Simulation summary

crystal, space group, case, experimental value, functional, remark, computed band gap [eV]
BaBi2O6, P-31m, -, band gap = 1.93 eV (PbSb2O6 type), HSE06 hybrid DFT, -, 2.76
CdGa2HfO6, "P-3m1, No. 164", "(11-20) face, d_slab = 3.4 Å", -, r2SCAN+D3(BJ)-ATM, -, 3.00
La2YRhPd2Sn3, "Amm2, No. 38", "(010) face, d_slab = 6.5 Å", -, DFT (PBEsol), -, 0.00
LuAgTe2, "P-421m, No. 113", "(101) face, d_slab = 7.7 Å", -, HSEsol, -, 2.10
MgCdZn2Te4, "R3m, No. 160", "(11-20) face, d_slab = 4.4 Å", -, r2SCAN meta-GGA, -, 2.84
Ag2ZnIn, "I4/mmm, No. 139", -, -, DFT (PBEsol), -, 0.00
FeCoSb4, P2/m, "(110) surface, 11.2 Å film", -, HSE06 hybrid DFT, -, 0.00
Ca2Mg3Ag, "P63/mmc, No. 194", "(10-10) face, d_slab = 15.8 Å", -, HSE06 hybrid DFT, -, 0.00
SnGeSSe3, Cm, -, -, HSE06+D3(BJ), -, 0.75
Ti3Fe4Ga, "P4/mmm, No. 123", -, -, PBEsol+SOC, -, 0.00
Pt2GeSn, "Pmmn, No. 59", "(100) face, d_slab = 4.0 Å", -, r2SCAN+SOC, -, 0.00
Ruddlesden–Popper Sr3Ti2O7, "I4/mmm, No. 139", -, "band gap = 3.44 eV (powder, 295 K, diffuse reflectance)", GW (G0W0@r2SCAN), -, 3.70
Ca3TeC3, "P-6m2, No. 187", -, -, MGGAC, -, 1.33
BaMgS2, Pnma, "(001) surface, 13.8 Å film", -, HISS, doubtful: the cell's symmetry or starting geometry may have kept it from a lower structure, 3.57
FrGaS2, "C2/c, No. 15", -, -, HSE06 hybrid DFT, -, 4.02
Ba2NiO4, "I4/mmm, No. 139", -, -, PBEsol+DMFT, -, 0.00
Ti8AlSb2, C2/m, -, -, HSE06 hybrid DFT, -, 0.00
Au4Ag5In, C2/m, -, -, HSE06 hybrid DFT, -, 0.00
TaMoSe4, "Pm, No. 6", -, -, PBEsol+DMFT, -, 0.00
Sc2MoSi2, "P4/mbm, No. 127", "(100) face, d_slab = 6.7 Å", -, HSE06 hybrid DFT, -, 0.00
ZrNb2CrC4, "R3m, No. 160", -, -, HSE06 hybrid DFT, -, 0.00
PtPdAuGa, "P4mm, No. 99", -, -, DFT (PBEsol), -, 0.00
TaW2Mo, "F-43m, No. 216", -, -, HISS+SOC, -, 0.00
Pd3Ag4, Immm, "(010) surface, 7.9 Å film", -, HSE06 hybrid DFT, -, 0.00